Simulation summary

When AlB2-type CrB2 (space group P6/mmm) is calculated with PBEsol, the atomic volume is 7.4 Å³ per atom. In experiments on CrB2 (P6/mmm), the volume is 7.82 Å³/atom (diffraction).
We ran PET-OMat-S+D3(BJ) (machine-learned potential) on ordered GaTe0.5Se0.5 (space group P-6m2) and found that its atomic volume is 27.2 Å³ per atom.
When Pb3Hg3S2Se4 (space group Cm) is calculated with SevenNet-l3i5 (machine-learned potential), the atomic volume is 33.0 Å³ per atom.
When BaSrZr2O6 (space group P4/mmm) is calculated with r2SCAN+rVV10, the atomic volume is 14.5 Å³ per atom.
We ran LDA on YPo (space group Fm-3m) and found that its atomic volume is 29.7 Å³ per atom. Measurements on it find a volume of 30.53 Å³/atom (diffraction).
When SrRhHgGa2 (space group P4/mmm) is calculated with PBEsol, the atomic volume is 23.4 Å³ per atom.
When HfCoGe2 (space group P4/nmm) is calculated with SevenNet-0 (machine-learned potential), the atomic volume is 15.7 Å³ per atom.
When ZnO2 (space group Pa-3) (+2% uniaxial strain along [110]) is calculated with PBEsol, the atomic volume is 9.7 Å³ per atom.
When La3Al15Si5O37 (space group Cc) is calculated with r2SCAN+D3(BJ) (remark: doubtful: the cell isn't fully relaxed), the atomic volume is 10.0 Å³ per atom.
When NaLi2AgI4 (space group Ama2) is calculated with HSE06, the atomic volume is 36.4 Å³ per atom.
We ran PET-OMAD-S (machine-learned potential) on post-perovskite CaPtO3 and found that its atomic volume is 11.3 Å³ per atom. Experiment gives it a volume of 11.40 Å³/atom (diffraction).
We ran r2SCAN on cubic tungstia and found that its atomic volume is 13.8 Å³ per atom. In experiments on WO3 (P21/c), the volume is 13.22 Å³/atom (diffraction).
When cesium tribromocuprate(II) (CsCuBr3) (space group I4/mmm) (ε_[001] = +2.4%, uniaxial) is calculated with MACE-MPA-0 (machine-learned potential), the atomic volume is 33.6 Å³ per atom. Measurements on unstrained CsCuBr3 (C2221) find a volume of 30.98 Å³/atom (diffraction).
We ran TPSS on HfTaF6 (space group Fm-3m) (remark: doubtful: a missing or small moment may come from starting with too little spin, or none) and found that its atomic volume is 17.7 Å³ per atom.
When La3YIn4 (space group P4/mmm) is calculated with PBEsol, the atomic volume is 28.5 Å³ per atom.
When In2AlP2As (space group P3m1) (under biaxial strain of +0.8% in the (0001) plane) is calculated with GFN1-xTB (tight binding), the atomic volume is 25.0 Å³ per atom.